Sn2CGe (P3m1) by MACE-MPA-0 (machine-learned potential) => ΔH_f 0.56 eV/atom
Nb2O5 (Pmm2) by DFT (PBEsol) => calculated direct band gap 2.109 eV; vs experiment: Nb2O5 (orthorhombic T-phase, Pbam): band gap 3.42 eV (powder, UV-vis spectroscopy)
Co1 Hf1 Ni1 Si2 (I4̄m2, tetragonal) by DFT-LDA => mean density of states in a window of roughly ±0.2 eV centred on E_F 0.754 states/eV per atom, maximum site-projected spin moment 0.000 μ_B
Ag6 I2 S1 Te1 (C2, monoclinic), -0.75% uniaxial strain along [001] by LAK => calculated direct band gap 1.192 eV
GaAl2N3 (P63mc) by r2SCAN meta-GGA => CBM effective mass 0.27 m₀
Al1 Ga2 Gd1 O6 (Cm, monoclinic) by DFT (PBE) => maximum site-projected spin moment 6.764 μ_B
Hf1 N3 Ti1 Zr1 (P3m1, trigonal), +1% biaxial strain in the (0001) plane by DFT (PBEsol) => relative change in the (0001) interplanar spacing -0.820 %
TiMoC (P3m1), -0.5% uniaxial strain along [0001] by DFT (PBE) => mean density of states in a window of roughly ±0.2 eV centred on E_F 0.634 states/eV per atom, avg. Fermi velocity v_F 2.069 10⁵ m/s, elastic strain energy 0.485 meV per atom, uniaxial tensile stress (negative in compression) -1.731 GPa
HfCoIr2Si4 (Pm), +1.5% biaxial strain in the (001) plane by DFT (PBEsol) => maximum first-shell bond length around cobalt 2.364 Å, relative change in the (001) interplanar spacing -1.557 %
GaVC2 (P3m1), +2% biaxial strain in the (0001) plane by DFT (PBE) => elastic strain energy 7.416 meV per atom, mean in-plane stress σ_∥ (positive = tensile) 5.397 GPa
Hf1 Nb3 Si4 (Pmm2, orthorhombic) by r2SCAN meta-GGA (remark: doubtful: it includes the strain energy of another functional's geometry) => ΔH_f -0.36 eV/atom
L10 NiCu by EAM (force field) => lowest zone-center optical phonon frequency (negative if imaginary) 197.4 cm⁻¹